First-principles data

HfTa (Pm-3m), -2.25% biaxial strain in the (001) plane, other dimensions held / r2SCAN-L / density of states within about 0.2 eV of the Fermi level: 1.798 states/eV per atom / mean Fermi velocity: 4.326 10⁵ m/s / energy relative to the unstrained cell: 19.84 meV/atom / mean in-plane stress, positive in tension: -7.111 GPa
CAl<sub>4</sub>Br<sub>6</sub>O (R3m) / DFT (LDA) / hole mass (harmonic mean over directions): 1.237 m_e
Sc2MnZrO6 (R3) / rigid-ion Morse (force field) / bulk modulus: 176 GPa
NbV<sub>5</sub> (Cmmm) / DFT-r2SCAN / volume: 14 Å³/atom
tetragonal double perovskite strontium iron niobate / DFT-r2SCAN (remark: not the ground state) / formation energy: -2.9 eV/atom
TaW<sub>3</sub>C<sub>2</sub>N<sub>2</sub> (Cm) / DFT (LDA) / density of states within about 0.2 eV of the Fermi level: 0.224 states/eV per atom
Zr<sub>2</sub>PbB (R-3m) / r2SCAN+rVV10 / formation energy: -0.6 eV/atom
CoNi<sub>4</sub>Ru<sub>2</sub>Al<sub>4</sub> (P3m1), +2.25% shear strain between [11-20] and [1-100] / DFT-HSE06 / computed band gap: 0.0 eV
La<sub>2</sub>AgPtGa<sub>4</sub>Al<sub>8</sub> (I4/mmm) / PET-OMat-S (machine-learned potential) / volume: 20 Å³/atom
InMnVF<sub>6</sub> (P312) / PBEsol+U / magnetic moment: 0.8 μB/atom
Hf5Pt4Au (P4/mmm) / DFT (LDA) / density of states within about 0.2 eV of the Fermi level: 0.877 states/eV per atom
Fe7Pd2 (P-3m1) / DFT-PBEsol / formation energy: 0.1 eV/atom
ordered Sr<sub>2</sub>AsCl<sub>0.5</sub>Br<sub>0.5</sub> (P-1) / DFT-r2SCAN / electron effective mass: 0.40 m_e
Mn<sub>2</sub>Zn<sub>5</sub>Ga (Pbam) / PET-OMat-S (machine-learned potential) / lowest optical phonon at the zone centre (negative if imaginary): 62.21 cm⁻¹
CsK<sub>2</sub>TlCl<sub>4</sub> (P2/m), +1.5% biaxial strain in the (010) plane / DFT-r2SCAN / onset of strong absorption (10 per μm): 4.882 eV / reflectance at 589 nm: 7.156 % / refractive index at 589 nm: 1.730 / extinction coefficient at 589 nm: 0.000 / refractive index at 193 nm: 1.417 / extinction coefficient at 193 nm: 0.744
VZrPt2S8 (P3m1) / DFT (LDA) / density of states within about 0.4 eV of the Fermi level: 0.307 states/eV per atom / spin polarisation near the Fermi level: 57.36 % / largest spin moment on one atom: 1.234 μB
Sr<sub>6</sub>CTeCl<sub>6</sub> (P4/mmm) / WC / elastic constant C44: 10.62 GPa / Poisson's ratio (Hill average): 0.272 / longitudinal speed of sound in a polycrystal: 4.203 km/s / transverse speed of sound in a polycrystal: 2.354 km/s / elastic Debye temperature: 249.7 K
RbLiGeF<sub>6</sub> (P312), +2% biaxial strain in the (11-20) plane / DFT-r2SCAN / median energy of the optical transitions: 16.80 eV / energy relative to the unstrained cell: 1.215 meV/atom / mean in-plane stress, positive in tension: 1.032 GPa
RbLiCuAs (P2<sub>1</sub>/m), +1% biaxial strain in the (001) plane / DFT-PBEsol / volume: 25 Å³/atom
C<sub>14</sub>H<sub>10</sub>N<sub>4</sub>O<sub>4</sub> (P-1), at 0.5 GPa / r2SCAN+rVV10 / volume: 10 Å³/atom [measured: C14H10N4O4 (P-1) at ambient pressure: volume = 10.53 Å³/atom (298 K, diffraction)]
1T-HfS2 (P-3m1) / BEEF-vdW / computed band gap: 1.3 eV [measured: band gap = 1.9 eV]
Ba<sub>2</sub>PtIrSb<sub>2</sub> (P-6m2) / HSEsol / computed band gap: 0.0 eV
K<sub>2</sub>TeBr<sub>4</sub>I<sub>2</sub> (C2/m), -1% biaxial strain in the (010) plane / DFT-PBEsol / hole mass (harmonic mean over directions): 0.938 m_e / energy relative to the unstrained cell: 0.531 meV/atom / mean in-plane stress, positive in tension: -0.215 GPa
SrAuSn<sub>2</sub> (Cmcm) / DFT-PBEsol / density of states within about 0.2 eV of the Fermi level: 0.348 states/eV per atom